First-principles data

Compound; Symmetry; Case; Functional; Remark; Result; experimental value
ordered MoSe1.5Te0.5; P-3m1; Sb_Te, 1 in 6; DFT-HSE06; doubtful; "computed widest gap near the Fermi level 0.823 eV; net spin moment of the cell 0.996 μB"; MoSe1.5Te0.5 (alloy, P63/mmc): optical gap = 1.42 eV (1 layer, photoluminescence peak)
ilmenite magnesium metatitanate; -; -; SevenNet-0 (machine-learned potential); -; volume 10.5 Å³ per atom; volume = 10.25 Å³/atom (diffraction)